GGA-PBEsol run on Sn3SiGe4 [Pmm2], at 1.5 GPa finished: computed E_gap = 0.00 eV
r²SCAN run on CuIn3P2Se2 [P-4m2, tetragonal] finished: computed E_gap = 0.19 eV
optB88-vdW run on Pd2InF8 [C2/m, monoclinic], uniaxially strained by +1% along [010] finished: computed E_gap = 0.00 eV
HSE run on ordered Hg0.25Cd0.75S0.5Te0.5 [P3m1, trigonal] finished: computed E_gap = 0.51 eV
HSE06+D3(BJ) run on ordered Ga0.625Al0.375Te0.125Se0.875 [P3m1, trigonal], (0001) in-plane biaxial strain of -1.5% finished: computed E_gap = 0.75 eV
HISS run on Na2YBiTe3Se [Pm, monoclinic], (010) in-plane biaxial strain of -2% finished: computed E_gap = 2.26 eV
SG4 run on ScPdNi4 [F-43m], -1.5% uniaxial strain along [110] finished: computed E_gap = 0.00 eV
HSE run on SrLi2Al3 [P6/mmm, hexagonal] finished: computed E_gap = 0.00 eV
SCAN run on SnTiO3 [P2_1/m, monoclinic] finished: computed E_gap = 2.33 eV [expt.: SnTiO3 (R-3): band gap = 1.82 eV (powder, diffuse reflectance)]
HSE06+D3(BJ) run on silicon phosphide [C2/m, monoclinic] finished: computed E_gap = 1.22 eV [expt.: SiP (Cmc21): band gap = 1.71 eV]
HSE run on Sr3Ga2SnGe [Imm2, orthorhombic] finished: computed E_gap = 0.00 eV
HSE run on CaMg2P2O8 [P-3, trigonal], at the lattice parameters of SrMg2P2O8 finished: computed E_gap = 6.53 eV
HISS run on RuIn3 [P4_2/mnm, tetragonal], strained +2.4% in shear between [001] and [110] finished: computed E_gap = 0.56 eV
r²SCAN run on Au6LiAg [Cmmm, orthorhombic], uniaxially strained by +1.5% along [010], zero transverse strain finished: computed E_gap = 0.00 eV
GW (G0W0 from PBEsol) run on Rb3BAs2 [C2/c, monoclinic], at 1.5 GPa finished: computed E_gap = 2.61 eV
r²SCAN run on ordered Sn0.25Si0.75 [Pmmn, orthorhombic], uniaxially strained by -4.5% along [010] finished: computed E_gap = 0.32 eV
GGA-PBEsol run on Ge2ZnS2Te [P3m1, trigonal], at the lattice parameters of Ge2SnS2Te finished: computed E_gap = 0.28 eV
GGA-PBEsol run on TiIrCdAl [F-43m, cubic] finished: computed E_gap = 0.33 eV
HLE17 run on AlSiCN [P3m1, trigonal], (0001) in-plane biaxial strain of +2.4% finished: computed E_gap = 4.41 eV
DSH run on CdH4O2Br2 [C2/m], on the lattice of MgH4O2Br2 finished: computed E_gap = 6.54 eV
HLE17 run on scandium vanadate [P2/c, monoclinic] finished: computed E_gap = 1.94 eV [expt.: ScVO4 (I41/amd): optical gap = 3.49 eV (77 K, lowest band of the luminescence excitation spectrum)]
r²SCAN run on orthorhombic WSnO4, (100) in-plane biaxial strain of +1.5% (remark: doubtful: two programs disagree under PBEsol) finished: computed E_gap = 1.62 eV [expt.: unstrained WSnO4 (α, orthorhombic, Pnna): band gap = 1.7 eV]
HSE run on HfPtGa [P6_3/mmc, hexagonal] finished: computed E_gap = 0.00 eV
r²SCAN run on YIn2GaN4 [Pmm2, orthorhombic] finished: computed E_gap = 1.08 eV
LDA (VWN) run on SrLaNaSSe2 [Cmcm, orthorhombic] finished: computed E_gap = 1.71 eV
r²SCAN run on ordered PbSe0.5S0.25Te0.25 [Cmmm, orthorhombic] finished: computed E_gap = 0.57 eV
LDA run on InAl2As3 [Imm2], -1.2% biaxial strain in the (001) plane finished: computed E_gap = 0.92 eV
r2SCAN+SOC run on Zn2SeTe [R-3m] finished: computed E_gap = 0.00 eV [expt.: ZnSe0.5Te0.5 (alloy, F-43m): band gap = 2.3 eV]
GGA-PBEsol run on SnGeSi6 [Cm] finished: computed E_gap = 0.18 eV
HSEsol run on Fr2KBr3 [P-3m1, trigonal] finished: computed E_gap = 4.90 eV
HSE12s run on A15 Ta3Au, uniaxially strained by +0.5% along [001] finished: computed E_gap = 0.00 eV [expt.: unstrained Ta3Au (A15, Pm-3n): band gap = 0 eV (a metal, no gap)]
r²SCAN run on Na2AuF [R-3m, rhombohedral] finished: computed E_gap = 0.00 eV